With MACE-MPA-0 (machine-learned potential), we obtain for cubic SnSe2O6 in Pa-3 a formation enthalpy of -1.2 eV per atom.

Calculations on monoclinic Ga6AlN7 in C2/m with PBE yield a computed energy gap of 0.8 eV.

With LDA (VWN), we obtain for monoclinic SnReSe4 in P2/m a mean density of states in a window of roughly ±0.2 eV centred on E_F of 0.829 states/eV per atom and a largest local spin magnetic moment μ_spin of 0.002 Bohr magnetons.

Calculations on FeB-type HfSi in Pnma (+1.5% shear strain between [010] and [100]) with PBEsol yield a mean density of states in a window of roughly ±0.2 eV centred on E_F of 0.217 states/eV per atom.

With PBE, we obtain for hexagonal Mn2SbPb in P-6m2 a crystallographic density D_x of 8.530 g cm⁻³, a mean distance to the closest neighbouring atom of 2.780 Å, a cell length a of 4.137 Å, a lattice parameter c of 5.762 Å and a mean bond length between the Pb site and its 6 nearest neighbours of 2.808 Å.

With PBE, we obtain for hexagonal Sn3Si in P63mc a computed energy gap of 0.0 eV.

Calculations on orthorhombic KLaTi2O6 in Amm2 with AM05 yield a formation enthalpy of -3.2 eV per atom.

Calculations on diamond cubic Si in Fd-3m with LDA yield a ν (Hill average) of 0.235, an empirical-model Hv of 9.380 GPa, a v_L (polycrystal) of 8.717 km/s, a polycrystalline shear wave velocity of 5.129 km/s and a Debye temperature from elastic constants of 626.1 K. In the lab, it shows a Poisson's ratio of 0.28 (298 K), a microindentation hardness of 1150 kgf/mm², a longitudinal speed of sound of 9 km/s (293 K), a transverse speed of sound of 5.34 km/s and a Debye temperature of 645 K (compiled low-temperature limit).

Calculations on rhombohedral HfZrC2 in R-3m (at 5 GPa) with PBE yield a cell length a of 3.286 Å, a lattice parameter c of 16.09 Å, a crystallographic density D_x of 9.725 g cm⁻³, a mean distance to the closest neighbouring atom of 2.318 Å, a minimum distance from Zr to its nearest neighbors of 2.334 Å and a maximum first-shell bond length around zirconium of 2.334 Å.

Calculations on WMo2S6 in P3m1 (+1% uniaxial strain along [11-20]) with PBEsol (remark: doubtful) yield an electron effective mass m* of 0.62 mₑ.

Calculations on zinc blende CdS in F-43m (+2% uniaxial strain along [001], other dimensions held) with PBE+D3 yield a computed smallest valence-to-conduction band gap at the same k-point of 0.978 eV. In the lab, unstrained CdS (zincblende, F-43m) shows a band gap of 2.4 eV (300 K, direct).

Calculations on monoclinic TaNb3Si3Ge in Pm (+1.2% uniaxial strain along [001]) with PET-MAD-S 1.6 (machine-learned potential) (remark: doubtful: it relaxed to a cell whose proportions differ from the given one's by over 8%) yield a strain-induced change in total energy of 0.652 meV atom⁻¹ and a uniaxial normal stress (compression negative) of 1.297 GPa.

With PET-OMAD-S+D3(BJ) (machine-learned potential), we obtain for Sn2HfS6 in P-3m1 (-3% biaxial strain in the (0001) plane) an average volume per atom of 20 Å³ per atom.

Calculations on hexagonal Nb4MnS8 in P63/mmc with PBE (remark: not the ground state) yield a net magnetic moment μ of 0.3 μB/atom. Experiment gives Nb4MnS8 (P63/mmc) a saturation moment per atom of 0.3231 μB (2H-NbS2 intercalate with 2a x 2a Mn superstructure, single crystal, 2 K, SQUID-VSM magnetometry).

With PBEsol, we obtain for Cd5ZnS5Se in P2 (+3% uniaxial strain along [001]) an electron effective mass m* of 0.11 mₑ.

Calculations on B1-MoN in Fm-3m with PBE yield an average volume per atom of 10 Å³ per atom. When MoN (P63mc) is measured, the volume is 10.01 Å³/atom (diffraction).

With B3PW91, we obtain for BiSbTe3 in R3m a computed energy gap of 0.6 eV.

Calculations on tetragonal Ir2ZnB2 in I4/mmm (-3.6% biaxial strain in the (001) plane) with PBE yield a mean in-plane stress σ_∥ (positive = tensile) of -9.655 GPa.

Calculations on rhombohedral SnSi6C4Ge3 in R3m with GFN1-xTB (tight binding) (remark: doubtful: it relaxed to a cell whose proportions differ from the given one's by over 8%) yield an average volume per atom of 16 Å³ per atom.

With PBE+D3(BJ), we obtain for orthorhombic CaCdZn in Ima2 (+3% biaxial strain in the (001) plane) a mean density of states in a window of roughly ±0.2 eV centred on E_F of 0.607 states/eV per atom.

With GW (G₀W₀@PBE), we obtain for antifluorite Mg2C a computed energy gap of 1.3 eV.

With LDA, we obtain for tetragonal NiAl5 in P4/mmm a mean density of states in a window of roughly ±0.2 eV centred on E_F of 0.397 states/eV per atom.

Calculations on orthorhombic Ga2PAs in Cmm2 (-1% uniaxial strain along [100]) with PBEsol yield a harmonic mean of the directional hole effective masses of 0.148 mₑ, a strain-induced change in total energy of 0.924 meV atom⁻¹ and a uniaxial normal stress (compression negative) of -1.284 GPa.

With PBEsol, we obtain for orthorhombic KYHf2S6 in Amm2 a cell length a of 9.813 Å, a cell length b of 6.856 Å, a lattice parameter c of 7.150 Å, a crystallographic density D_x of 4.677 g cm⁻³ and a mean distance to the closest neighbouring atom of 2.569 Å.

Calculations on monoclinic RuRh in C2/m (+0.8% biaxial strain in the (100) plane) with PBE yield a mean density of states in a window of roughly ±0.2 eV centred on E_F of 1.210 states/eV per atom, an avg. Fermi velocity v_F of 4.866 10⁵ m/s, a strain-induced change in total energy of 3.344 meV atom⁻¹ and a mean in-plane stress σ_∥ (positive = tensile) of 4.981 GPa.

With PBE, we obtain for LuCoMnO4 in R3m (-3% biaxial strain in the (0001) plane) a cell length a of 3.345 Å, a lattice parameter c of 25.52 Å, a crystallographic density D_x of 7.106 g cm⁻³, a mean distance to the closest neighbouring atom of 1.985 Å, a minimum distance from O to its nearest neighbors of 1.932 Å and a maximum first-shell bond length around oxygen of 2.001 Å.

Calculations on rhombohedral MgSnN2 in R3m (on the lattice of MgGeN2) with HSE06 yield a computed energy gap of 1.5 eV. As measured, unstrained MgSnN2 (alloy, Fm-3m) has a band gap of 2.3 eV.

Calculations on orthorhombic Li2HOI in Pnma (+1.8% shear strain between [100] and [010]) with PBE yield a mean distance to the closest neighbouring atom of 1.711 Å, a minimum distance from H to its nearest neighbors of 0.981 Å and a maximum first-shell bond length around hydrogen of 0.981 Å.

With revPBE, we obtain for tetragonal Ba2SrTi3O9 in P4mm (-1.6% biaxial strain in the (001) plane) a harmonic mean of the directional hole effective masses of 1.512 mₑ, a strain-induced change in total energy of 4.621 meV atom⁻¹ and a mean in-plane stress σ_∥ (positive = tensile) of -3.278 GPa.

Calculations on tetragonal In4PSb3 in P-4m2 with r2SCAN yield an average volume per atom of 33 Å³ per atom.

With PBE, we obtain for orthorhombic Ti3Pd3Ga2B in Amm2 (on the lattice of Ti3Ni3Ga2B) a mean density of states in a window of roughly ±0.2 eV centred on E_F of 0.611 states/eV per atom.

With r2SCAN, we obtain for rhombohedral ScBiFe2O6 in R3 (remark: doubtful) an electron effective mass m* of 7.78 mₑ.